Thermal expansion at 300 K: calculated and measured

### YB4 (P4/mbm)
| source | value | notes |
|---|---|---|
| PBEsol, quasi-harmonic to first order | 5.6 10⁻⁶/K | calculated |
| r2SCAN | 5.6 10⁻⁶/K | calculated |
| r²SCAN, quasi-harmonic to first order | 5.5 10⁻⁶/K | calculated |
| PBEsol | 5.7 10⁻⁶/K | calculated |
| experiment | 7.68 10⁻⁶/K | 293 to 1273 K |

### BIBO (BiB3O6)
| source | value | notes |
|---|---|---|
| r2SCAN | 13.62 10⁻⁶/K | calculated |
| PBEsol | 15.41 10⁻⁶/K | calculated |
| experiment | 50.4 10⁻⁶/K | along b, 298.15 to 572.65 K, principal coefficient α2 |

### Li2O (Fm-3m)
| source | value | notes |
|---|---|---|
| PBE | 21.48 10⁻⁶/K | calculated |
| PET-OMAD-S (machine-learned potential) | 20.76 10⁻⁶/K | calculated |
| PBEsol | 19.27 10⁻⁶/K | calculated |
| r2SCAN | 21 10⁻⁶/K | calculated |
| LDA | 17.32 10⁻⁶/K | calculated |
| experiment | 33.6 10⁻⁶/K | 300 to 1280 K, mean linear coefficient |

### C40 VSi2 (P6422)
| source | value | notes |
|---|---|---|
| a learned potential, quasi-harmonic to first order, on a structure that the potential relaxed and DFT didn't | 8.3 10⁻⁶/K | calculated |
| PBEsol | 7.656 10⁻⁶/K | calculated |
| PBEsol, quasi-harmonic to first order | 7.9 10⁻⁶/K | calculated |
| experiment | 11.2 10⁻⁶/K | 298 K |
| experiment | 11 10⁻⁶/K | hexagonal |

### SrRuO3 (Pnma)
| source | value | notes |
|---|---|---|
| r2SCAN | 8.3 10⁻⁶/K | calculated |
| experiment | 10.3 10⁻⁶/K | mean coefficient, undoped, dilatometry and HT-XRD |

### C11b WSi2
| source | value | notes |
|---|---|---|
| r2SCAN | 6.4 10⁻⁶/K | calculated |
| r²SCAN, quasi-harmonic to first order | 6.4 10⁻⁶/K | calculated |
| experiment | 7.9 10⁻⁶/K | tetragonal |
| experiment | 8.25 10⁻⁶/K | 293 to 1273 K |
| experiment | 7.79 10⁻⁶/K | 298 to 773 K |

### diamond-cubic Ge
| source | value | notes |
|---|---|---|
| PBEsol | 6.279 10⁻⁶/K | calculated |
| PBE | 7.369 10⁻⁶/K | calculated |
| r2SCAN | 6.4 10⁻⁶/K | calculated |
| LDA | 5.608 10⁻⁶/K | calculated |
| PET-OMAD-S (machine-learned potential) | 5.425 10⁻⁶/K | calculated |
| experiment | 5.8 10⁻⁶/K | 300 K |
| experiment | 6.1 10⁻⁶/K | 273 to 373 K |

### skutterudite RhSb3
| source | value | notes |
|---|---|---|
| PBEsol, quasi-harmonic to first order | 6.9 10⁻⁶/K | calculated |
| PBEsol | 7.2 10⁻⁶/K | calculated |
| experiment | 12.7 10⁻⁶/K | skutterudite |

### Ni3P (I-4)
| source | value | notes |
|---|---|---|
| r2SCAN | 11.8 10⁻⁶/K | calculated |
| experiment | 12.65 10⁻⁶/K | 300 to 1073 K |

### half-Heusler ZrNiSn (F-43m)
| source | value | notes |
|---|---|---|
| PET-OMAD-S (machine-learned potential) | 9.203 10⁻⁶/K | calculated |
| PBEsol | 8.065 10⁻⁶/K | calculated |
| experiment | 11 10⁻⁶/K | 323 to 673 K, high-temperature X-ray diffraction |

### C49 ZrSi2
| source | value | notes |
|---|---|---|
| PET-OMAD-S (machine-learned potential) | 8.908 10⁻⁶/K | calculated |
| r2SCAN | 8.5 10⁻⁶/K | calculated |
| PBEsol | 8.085 10⁻⁶/K | calculated |
| experiment | 8.6 10⁻⁶/K | 293 to 1343 K |
| experiment | 8.3 10⁻⁶/K | - |
| experiment | 8.7 10⁻⁶/K | orthorhombic, 273 to 1273 K |
| experiment | 8.64 10⁻⁶/K | orthorhombic |

### AlB2-type MnB2
| source | value | notes |
|---|---|---|
| r²SCAN, quasi-harmonic to first order | 8.2 10⁻⁶/K | calculated |
| r2SCAN | 8.2 10⁻⁶/K | calculated |
| experiment | 5.1 10⁻⁶/K | in the basal plane, 300 K, high-temperature X-ray powder diffraction |
| experiment | 14.6 10⁻⁶/K | along c, 300 K, high-temperature X-ray powder diffraction |

### Be2PN3 (Cmc21)
| source | value | notes |
|---|---|---|
| PET-OMAD-S (machine-learned potential) | 3.832 10⁻⁶/K | calculated |
| PBEsol | 3.702 10⁻⁶/K | calculated |
| r2SCAN | 3.753 10⁻⁶/K | calculated |
| experiment | 6.5 10⁻⁶/K | 323 to 1173 K, high-temperature powder X-ray diffraction under Ar |

### dmitryivanovite (CaAl2O4)
| source | value | notes |
|---|---|---|
| r2SCAN | 9.3 10⁻⁶/K | calculated |
| r²SCAN, quasi-harmonic to first order | 8.7 10⁻⁶/K | calculated |
| experiment | 6.8 10⁻⁶/K | 273 to 1473 K |

### NaAlSi3O8 (P-1)
| source | value | notes |
|---|---|---|
| a learned potential, quasi-harmonic to first order, on a structure that the potential relaxed and DFT didn't | 7.96 10⁻⁶/K | calculated |
| experiment | 4.6 10⁻⁶/K | albite |
| experiment | 9.63 10⁻⁶/K | 295 K |

### MgO (Fm-3m)
| source | value | notes |
|---|---|---|
| PBEsol | 10.73 10⁻⁶/K | calculated |
| r²SCAN, quasi-harmonic to first order | 10.7 10⁻⁶/K | calculated |
| PET-OMAD-S (machine-learned potential) | 10.96 10⁻⁶/K | calculated |
| LDA | 9.965 10⁻⁶/K | calculated |
| PBE | 11.49 10⁻⁶/K | calculated |
| r2SCAN | 10.7 10⁻⁶/K | calculated |
| experiment | 13 10⁻⁶/K | periclase |
| experiment | 13.5 10⁻⁶/K | mean value |